DFT results

[r2SCAN+rVV10] monoclinic AgF₆Na₂ in P2₁/c, #14 (remark: the magnetic order is undecided): maximum magnetic moment on an individual atom = 0.39 Bohr magnetons, μ_0M_s = 0.09 T, lowest energy among non-FM spin configurations, referenced to FM = 0.0 meV per magnetic atom
[r2SCAN] trigonal BiMnO₆Ta in P312, #149: maximum magnetic moment on an individual atom = 2.51 Bohr magnetons, μ_0M_s = 0.00 T, lowest energy among non-FM spin configurations, referenced to FM = -4 meV per magnetic atom
[HSE06] rhombohedral Ca₃FeO₄ in R3̄m, #166: maximum magnetic moment on an individual atom = 3.56 Bohr magnetons, μ_0M_s = 0.46 T, lowest energy among non-FM spin configurations, referenced to FM = 0.0 meV per magnetic atom
[r2SCAN] monoclinic EuMgNbO₆Sr in Cm, #8: maximum magnetic moment on an individual atom = 6.00 Bohr magnetons, μ_0M_s = 0.56 T, lowest energy among non-FM spin configurations, referenced to FM = 3 meV per magnetic atom
[r2SCAN+U] monoclinic La₂MnO₆Ru in P2₁/c, #14: maximum magnetic moment on an individual atom = 4.04 Bohr magnetons, μ_0M_s = 0.27 T, lowest energy among non-FM spin configurations, referenced to FM = -83 meV per magnetic atom
[r2SCAN] tetragonal CeMg₂Si₂ in P4/mmm, #123: maximum magnetic moment on an individual atom = 0.90 Bohr magnetons, μ_0M_s = 0.11 T, absolute value of the spin polarization at E_F = 61 %, lowest energy among non-FM spin configurations, referenced to FM = -18 meV per magnetic atom
[r2SCAN] Ba2CuO2I2 in I4/mmm: maximum magnetic moment on an individual atom = 0.49 Bohr magnetons, μ_0M_s = 0.00 T, lowest energy among non-FM spin configurations, referenced to FM = -60 meV per magnetic atom
[r2SCAN] orthorhombic CoIn₇Ni₁₄ in Amm2, #38: maximum magnetic moment on an individual atom = 1.77 Bohr magnetons, μ_0M_s = 0.00 T, absolute value of the spin polarization at E_F = 0.0 %, lowest energy among non-FM spin configurations, referenced to FM = -10 meV per magnetic atom
[HSE06] Ba2TcO4 in I4/mmm: maximum magnetic moment on an individual atom = 1.64 Bohr magnetons, μ_0M_s = 0.00 T, lowest energy among non-FM spin configurations, referenced to FM = -226 meV per magnetic atom
[r2SCAN] orthorhombic NaNiO₂ in Pmmn, #59: maximum magnetic moment on an individual atom = 0.76 Bohr magnetons, μ_0M_s = 0.00 T, lowest energy among non-FM spin configurations, referenced to FM = -89 meV per magnetic atom; vs experimental value: NaNiO2 (monoclinic Jahn-Teller distorted layered structure, C2/m): ordered moment = 1 μB (powder, for Ni, neutron diffraction)
[r2SCAN] hexagonal Br₆Cs₂GeNi in P6̄m2, #187: maximum magnetic moment on an individual atom = 1.56 Bohr magnetons, μ_0M_s = 0.00 T, lowest energy among non-FM spin configurations, referenced to FM = -3 meV per magnetic atom
[r2SCAN+rVV10] Rb3GdBr6 in C2 (remark: the magnetic order is undecided): maximum magnetic moment on an individual atom = 6.97 Bohr magnetons, μ_0M_s = 0.19 T, lowest energy among non-FM spin configurations, referenced to FM = 0.0 meV per magnetic atom
[r2SCAN+U] monoclinic Cs₃F₅Fe in C2/c, #15: maximum magnetic moment on an individual atom = 3.36 Bohr magnetons, μ_0M_s = 0.00 T, lowest energy among non-FM spin configurations, referenced to FM = -14 meV per magnetic atom
[r2SCAN] orthorhombic CoF₇Zr in Cmcm, #63: maximum magnetic moment on an individual atom = 2.96 Bohr magnetons, μ_0M_s = 0.00 T, lowest energy among non-FM spin configurations, referenced to FM = -3 meV per magnetic atom
[PBE] rhombohedral Eu₃F₃NaO₂ in R3m, #160: maximum magnetic moment on an individual atom = 6.67 Bohr magnetons, μ_0M_s = 1.65 T, lowest energy among non-FM spin configurations, referenced to FM = 0.0 meV per magnetic atom
[r2SCAN] EuCoGa5 in P4/mmm: maximum magnetic moment on an individual atom = 6.63 Bohr magnetons, μ_0M_s = 0.00 T, absolute value of the spin polarization at E_F = 0.0 %, lowest energy among non-FM spin configurations, referenced to FM = -55 meV per magnetic atom